{"formula": "TlGeS2", "sg": "Pnma", "expt.": "volume 25.56 Å³/atom (diffraction)", "xc": "r2SCAN+rVV10", "mean atomic volume [Å³ per atom]": 25.4}
{"formula": "PdGe4", "sg": "P4/nbm", "xc": "r2SCAN+rVV10", "mean atomic volume [Å³ per atom]": 18.0}
{"formula": "SrCuAuGe2", "sg": "I-4m2", "xc": "r2SCAN", "mean atomic volume [Å³ per atom]": 20.0}
{"formula": "AlNb12Sn3", "sg": "#47", "xc": "r2SCAN", "mean atomic volume [Å³ per atom]": 18.4}
{"formula": "ZnIn2Te3S", "sg": "P1", "xc": "r2SCAN+rVV10", "mean atomic volume [Å³ per atom]": 31.0}
{"formula": "LiCrV2O7", "sg": "C2", "xc": "r2SCAN+U", "mean atomic volume [Å³ per atom]": 11.7}
{"formula": "Cd2F9Rb3Sn", "sg": "#164", "xc": "r2SCAN", "mean atomic volume [Å³ per atom]": 18.3}
{"formula": "AmBa3O9Ta2", "sg": "#164", "xc": "r2SCAN", "mean atomic volume [Å³ per atom]": 15.4}
{"formula": "HOSc", "sg": "#216", "xc": "r2SCAN", "mean atomic volume [Å³ per atom]": 9.8}
{"formula": "CaMg7", "sg": "#187", "xc": "r2SCAN", "mean atomic volume [Å³ per atom]": 24.8}
{"formula": "shandite-type Pd3S2Tl2", "xc": "r2SCAN", "mean atomic volume [Å³ per atom]": 20.2}
{"formula": "C16H8Br2N2", "sg": "#9", "xc": "r2SCAN+rVV10", "mean atomic volume [Å³ per atom]": 11.9}
{"formula": "AgErPb", "sg": "#189", "xc": "r2SCAN", "mean atomic volume [Å³ per atom]": 24.0}
{"formula": "C6H16Cl2N4O10", "sg": "#14", "expt.": "volume 9.38 Å³/atom (293 K, diffraction)", "xc": "r2SCAN+rVV10", "mean atomic volume [Å³ per atom]": 8.8}
{"formula": "Am3BiO14Ru4", "sg": "#166", "xc": "r2SCAN", "mean atomic volume [Å³ per atom]": 12.5}
{"formula": "C20H10O18Sm2", "sg": "#2", "xc": "r2SCAN+rVV10", "mean atomic volume [Å³ per atom]": 10.2}
{"formula": "LaY2Rh3", "sg": "P-3m1", "xc": "r2SCAN", "mean atomic volume [Å³ per atom]": 21.0}
{"formula": "MgSnGe2Cl8", "sg": "P-1", "xc": "r2SCAN+rVV10", "mean atomic volume [Å³ per atom]": 26.4}
{"formula": "Ag3Au4Ba2In", "sg": "#115", "xc": "r2SCAN", "mean atomic volume [Å³ per atom]": 25.2}
{"formula": "EuGeN2", "sg": "#122", "xc": "r2SCAN", "mean atomic volume [Å³ per atom]": 14.0}
{"formula": "As5GeSc6", "sg": "#12", "xc": "r2SCAN", "mean atomic volume [Å³ per atom]": 20.6}
{"formula": "C13H14O2S2", "sg": "#2", "xc": "r2SCAN+rVV10", "mean atomic volume [Å³ per atom]": 9.7}
{"formula": "Sc3PdZn3Ge2", "sg": "P-62m", "xc": "r2SCAN", "mean atomic volume [Å³ per atom]": 17.1}
{"formula": "CoPt3O6", "sg": "Cmmm", "xc": "r2SCAN+U", "mean atomic volume [Å³ per atom]": 11.2}
{"formula": "CoFe7", "sg": "#12", "xc": "r2SCAN", "mean atomic volume [Å³ per atom]": 11.6}
{"formula": "IrS3Y8", "sg": "#186", "xc": "r2SCAN+rVV10", "mean atomic volume [Å³ per atom]": 26.9}
{"formula": "AgBa8Cu2", "sg": "#12", "xc": "r2SCAN", "mean atomic volume [Å³ per atom]": 52.0}
{"formula": "CoIr2Sc3", "sg": "#65", "xc": "r2SCAN", "mean atomic volume [Å³ per atom]": 16.2}
{"formula": "IrLa4Pt3", "sg": "#25", "xc": "r2SCAN", "mean atomic volume [Å³ per atom]": 24.9}
{"formula": "CeReB4", "sg": "Pbam", "expt.": "volume 10.56 Å³/atom (diffraction)", "xc": "r2SCAN", "mean atomic volume [Å³ per atom]": 10.7}
{"formula": "KTlTe", "sg": "Pnma", "xc": "r2SCAN+rVV10", "mean atomic volume [Å³ per atom]": 36.9}
{"formula": "BeCeRbSe4", "sg": "#11", "xc": "r2SCAN+rVV10", "mean atomic volume [Å³ per atom]": 26.6}